chalcopyrite ZnSiAs2 [I-42d] was studied in HSE06@PBE, where its calculated smallest direct gap equals 1.635 eV. In experiments on it, the smallest direct gap is 2.13 eV (300 K, A transition, electroreflectance).
gahnite (zinc aluminate) (under biaxial strain of -2.4% in the (001) plane) was studied in PBEsol, where its volume equals 9.3 Å³ per atom. Experimentally, unstrained ZnAl2O4 (Fd-3m) has a volume of 9.44 Å³/atom (diffraction).
Within PET-OMat-S (machine-learned potential), dicobalt phosphide [Fm-3m, No. 225] (with the lattice vectors of Ir2P) is found to have a bulk modulus of 54 GPa.
Within MACE-MPA-0 (machine-learned potential), WZ gallium(III) arsenide is found to have a shear modulus (Hill average) of 31.76 GPa, a Young's modulus (Hill average) of 82.08 GPa, an elastic constant C11 of 110.8 GPa, an elastic constant C12 of 50.29 GPa, an elastic constant C13 of 32.55 GPa and an elastic constant C33 of 140.6 GPa. Measurements on GaAs (F-43m) find a shear modulus of 48.7 GPa and a Young's modulus of 119 GPa (single crystal).
Within PBEsol, V2STe2 [P-6m2, No. 187] is found to have a lattice constant a of 3.756 Å, a lattice constant c of 8.705 Å, a density of 6.076 g/cm³, a mean distance to the nearest neighbour of 2.488 Å, a shortest distance from S to its first shell of neighbours of 2.168 Å and a longest distance from S to its first shell of neighbours of 2.168 Å.
Cs2Li2SiO4 [P-1] (-3.6% biaxial strain in the (100) plane, other dimensions held) was studied in PBE, where its mean distance to the nearest neighbour equals 1.995 Å, its shortest distance from O to its first shell of neighbours equals 1.632 Å and its longest distance from O to its first shell of neighbours equals 1.681 Å.
Within r2SCAN, an ultrathin sheet of TiSSe (with the lattice vectors of ZrSSe) is found to have an ionization energy of 6.10 eV.
Within LAK, a sheet of SbAsN2 (+0.75% biaxial strain in its plane) is found to have an ionization energy of 5.09 eV.
Within MACE-MPA-0 (machine-learned potential), FeCoAl2As2 [R-3m] (-1% biaxial strain in the (11-20) plane) is found to have an energy relative to the unstrained cell of 1.214 meV/atom and a mean in-plane stress, positive in tension of -1.326 GPa.
Within PBEsol, Pd12Sn3Sb [Pmm2, No. 25] (with the lattice vectors of Cu12Sn3Sb) is found to have a calculated band gap of 0.00 eV.
Sr2RuNbO6 [P4/mmm, No. 123] (+2% strain along [001], no Poisson relaxation) was studied in PBEsol, where its magnetic moment equals 0.09 μB per atom.
TiNiGeSi [Pm, No. 6] (under biaxial strain of -0.8% in the (001) plane) was studied in MACE-MPA-0 (machine-learned potential), where its energy relative to the unstrained cell equals 0.877 meV/atom and its mean in-plane stress, positive in tension equals -1.231 GPa.